Calculated properties

NbSnSe2Te2 in P2/m, isolated sheet, 1 layer; rev-vdW-DF2; WF 5.37 eV
titanium dioxide (TiO2) in P6222, (10-11) face, 3.9 Å film; PBEsol; EA 4.78 eV [experimental value: TiO2 (phase not stated): electron affinity = 4.1 eV (from conduction band minimum versus vacuum)]
Nb3Te4 in P63/m, (0001) surface, 3.7 Å film; PBE; WF 4.27 eV
MoVS4 in P-6m2; WC; density of states within about 0.4 eV of the Fermi energy 0.348 states/eV per atom; spin polarization near EF -12.59 %; largest atomic spin magnetic moment 0.459 Bohr magnetons
Cd2AsI(11-20) in R3m, 4.5 Å film; PBEsol; calculated lowest direct bandgap 2.274 eV
Ti3MoN2 in Imm2; PBE; enthalpy of formation -1.08 eV atom⁻¹
InGaAlBSb4(010) in Cm, 6.4 Å film; r²SCAN; valence band maximum below the vacuum level 4.99 eV
B20 ruthenium monosilicide(001), 21.3 Å film; PW91 (remark: doubtful: it includes the strain energy of another functional's geometry); surface energy per unit area 2.03 J m-2
TaSnS4 in P2/m; PBE+D3(BJ); density of states within about 0.2 eV of the Fermi energy 0.411 states/eV per atom
cadmium metastannate (CdSnO3) in R32, gallium replacing cadmium, 1 in 6; MACE-MPA-0 (machine-learned potential); substitution energy -1.00 eV
Bi4Sb2Te9, isolated sheet; PBEsol; valence band maximum below the vacuum level 5.16 eV
Al2PbGeI2, silicon replacing germanium in a sheet, 1 in 4; PBE; length of lattice vector a 4.064 Å; vertical distance between the top and bottom atoms 8.655 Å; ⟨d⟩ from the doped site to its 6 NNs 2.753 Å; relative variation of the area per atom -0.286 %
HfTiO4 in P21, (100) surface, 14.6 Å film; MACE-MPA-0 (machine-learned potential); surface energy per unit area 1.13 J m-2
Ba6SiGeO10 in I-42m; PBE (remark: doubtful: it includes the strain energy of another functional's geometry); ΔE_mix vs. I4/mcm Ba3GeO5 and I4/mcm Ba3SiO5 2.716 meV per atom
HfSnS4 in C2/m, isolated sheet, 2 layers; rev-vdW-DF2; calculated lowest direct bandgap 0.817 eV
YCuAs2 in P4/nmm, tin replacing arsenic (4-fold site), 1 in 16; PBEsol; density of states within about 0.4 eV of the Fermi energy 0.292 states/eV per atom
tungsten disulfide (WS2), neutral tungsten monovacancy in a sheet, 36-atom cell; GFN1-xTB (tight binding); calculated max. energy gap near EF 0.792 eV; calculated gap between the highest occupied and lowest unoccupied levels 0.701 eV
Ca3PCl3 in Pm-3m, S substituting for P, 1 in 4; PBEsol; length of lattice vector a 5.601 Å; ⟨d⟩ from the doped site to its 6 NNs 2.838 Å; change in cell volume per atom -1.294 %
beta-pentalithium aluminate; PET-MAD-S 1.6+D3(BJ) (machine-learned potential); atomic volume 9.0 Å3/atom [experimental value: volume = 9.35 Å³/atom (diffraction)]
tungsten digermanide (WGe2) in I4/mmm, neutral tungsten monovacancy, 48-atom cell; r²SCAN; density of states within about 0.4 eV of the Fermi energy 0.179 states/eV per atom
Ca2NI in R-3m, (11-20) surface, 7.5 Å film; HSE06@PBE; valence band maximum below the vacuum level 4.11 eV
gallium nitride (GaN), neutral hydrogen in an interstitial position, under +1% of biaxial strain in the (0001) plane, 36-atom cell, N-rich; r2SCAN+D3(BJ) (remark: doubtful: it includes the strain energy of another functional's geometry); formation energy E_f 3.30 eV
antimony telluride (Sb2Te3), silicon replacing antimony in a sheet, 25% Si; SCAN; WF 4.85 eV
ScLa2FeO6 in R-3; CHGNet 0.3.0 (machine-learned potential) (remark: not the ground state); atomic volume 13.0 Å3/atom